1. zinc-blende germanium carbide: DFT-PBEsol crystallographic density Dx 5.915 g/cm3, mean nearest-neighbour (NN) spacing 1.976 angstrom, average nearest-neighbor distance around Ge (CN = 4) 1.976 angstrom, average nearest-neighbor distance around C (CN = 4) 1.976 angstrom
2. C15 LaNi2 [Fd-3m, No. 227]: DFT-PBEsol crystallographic density Dx 8.997 g/cm3, mean nearest-neighbour (NN) spacing 2.704 angstrom, cell parameter a 7.233 angstrom, avg. NN distance at the Ni site (6 neighbors) 2.557 angstrom [experiment: a = 7.387 Å (MgCu2 type)]
3. Al4 Cu1 Pt1 [I422, No. 97]: DFT-PBEsol crystallographic density Dx 6.656 g/cm3, mean nearest-neighbour (NN) spacing 2.561 angstrom, cell parameter a 6.087 angstrom, unit-cell edge length c 4.936 angstrom, avg. NN distance at the Pt site (10 neighbors) 2.580 angstrom
4. AlB2-type hafnium diboride: DFT-PBEsol crystallographic density Dx 11.38 g/cm3, mean nearest-neighbour (NN) spacing 2.036 angstrom, cell parameter a 3.128 angstrom, unit-cell edge length c 3.445 angstrom, avg. NN distance at the Hf site (12 neighbors) 2.496 angstrom [experiment: density = 11.21 g/cm³, a = 3.137, c = 3.468 Å (AlB2 type, polycrystal, X-ray diffraction)]
5. cubic strontium fluoride: DFT-PBEsol crystallographic density Dx 4.372 g/cm3, mean nearest-neighbour (NN) spacing 2.493 angstrom, cell parameter a 5.757 angstrom, avg. NN distance at the Sr site (8 neighbors) 2.493 angstrom [experiment: density = 4.24 g/cm³ (fluorite), a = 5.8 Å]
6. PbSiO4 [I41md]: DFT-r2SCAN crystallographic density Dx 7.586 g/cm3, mean nearest-neighbour (NN) spacing 1.813 angstrom, cell parameter a 6.561 angstrom, unit-cell edge length c 6.087 angstrom, average nearest-neighbor distance around Pb (CN = 6) 2.130 angstrom, average nearest-neighbor distance around Si (CN = 6) 1.860 angstrom
7. C1 O1 Ta1 V1 [P-6m2, No. 187]: DFT-PBEsol crystallographic density Dx 9.372 g/cm3, mean nearest-neighbour (NN) spacing 2.043 angstrom, cell parameter a 3.539 angstrom, unit-cell edge length c 4.246 angstrom, avg. NN distance at the O site (5 neighbors) 2.075 angstrom
8. ordered CdTe0.5S0.5 [P-4m2, No. 115]: DFT-PBEsol crystallographic density Dx 5.459 g/cm3, mean nearest-neighbour (NN) spacing 2.620 angstrom, average nearest-neighbor distance around Te (CN = 4) 2.777 angstrom, average nearest-neighbor distance around S (CN = 4) 2.567 angstrom